Simulation summary

SevenNet-l3i5 (machine-learned potential) predicts that Na4OI2 [I4/mmm] has a volume of 25 Å³/atom. Measurements on it find a volume of 25.03 Å³/atom (diffraction).
PBEsol gives V2F [Fmmm, No. 69] (on the lattice of Ta2F) (remark: without LO-TO splitting) a highest Γ-point phonon frequency of 202 cm^-1.
PBEsol predicts that TiSiC2 [P3m1, No. 156] has a stiffness matrix element C13 of 133.5 GPa, a stiffness matrix element C33 of 196.3 GPa and a stiffness matrix element C44 of 70.82 GPa.
r2SCAN gives BaSrZrTiO6 [Pmm2] (+4.5% biaxial strain in the (001) plane, other dimensions held) a mean nearest-neighbour (NN) spacing of 2.145 Å and a longest center-to-vertex distance in the O coordination polyhedron of 2.254 Å.
PBEsol predicts that α-aluminum arsenate (on the lattice of AlPO4) has a mean nearest-neighbour (NN) spacing of 1.704 Å and an As-site bond length averaged over the 4 nearest neighbours of 1.695 Å.
HSE06@PBE gives aluminum tantalate (AlTaO4) [C2/m, No. 12] a theoretical band-gap energy of 6.0 eV.
PBEsol gives SnSi4Ge5 [Cm] (-0.75% uniaxial strain along [010]) a volume of 22 Å³/atom.
r2SCAN predicts that Zn4SSe2Te [P3m1, No. 156] (+0.8% biaxial strain in the (0001) plane) has a cell parameter a of 4.064 Å, a c of 13.19 Å, a crystallographic density Dx of 5.095 g/cm³, a mean nearest-neighbour (NN) spacing of 2.441 Å, a minimum first-shell coordination distance d_min of Se of 2.460 Å and a longest center-to-vertex distance in the Se coordination polyhedron of 2.477 Å.
r2SCAN gives Sn5Se2Te3 [R-3m] (+2.4% uniaxial strain along [0001], other dimensions held) a theoretical band-gap energy of 0.0 eV.
rev-vdW-DF2 gives VPtS4 [P2/m, No. 10] a crystallographic density Dx of 5.735 g/cm³, a mean nearest-neighbour (NN) spacing of 2.383 Å, a cell parameter a of 5.280 Å, a unit cell dimension b of 3.421 Å, a c of 6.000 Å and a β angle of the conventional unit cell of 90.02 degrees.
PBE gives Ti3Al4 [C2/m, No. 12] a volume of 16 Å³/atom.
PBEsol gives ordered Zr0.75Hf0.25O2 [Amm2, No. 38] (+1.5% biaxial strain in the (001) plane) a longest center-to-vertex distance in the O coordination polyhedron of 2.093 Å and a lattice strain perpendicular to the (001) planes of -0.589 %.
SCAN predicts that silicon carbide (SiC) [P6_3/mmc, No. 194] (remark: doubtful: it includes the strain energy of another functional's geometry) has a ΔEf of 0.5 eV/atom. Measurements on SiC (phase not stated) find a formation enthalpy of -65.3 kJ/mol, or -0.338 eV/atom (298 K, marked uncertain).
TPSS gives A15 niobium-germanium a DOS near EF (about ±0.2 eV) of 1.353 states/eV per atom.
PBE predicts that Ca2ZnO3 [Immm, No. 71] (+2.4% biaxial strain in the (001) plane) has a cell parameter a of 3.373 Å, a unit cell dimension b of 4.874 Å, a c of 9.674 Å, a crystallographic density Dx of 4.042 g/cm³, a mean nearest-neighbour (NN) spacing of 2.287 Å and a minimum first-shell coordination distance d_min of O of 2.253 Å.
PBE predicts that a two-dimensional crystal of SnSSe (+0.75% uniaxial strain in its plane, at right angles to a shortest lattice vector) has an E_vac − E_CBM of 5.3 eV.